Computed values

## calcium ferrate(IV) (P-1)
HSE results
calculated minimum direct band gap: 2.51 eV

## potassium hexanitroruthenate(II) (R-3)
r²SCAN results
atomic volume: 15.4 Å3/atom
measured: volume 15.96 Å³/atom (diffraction)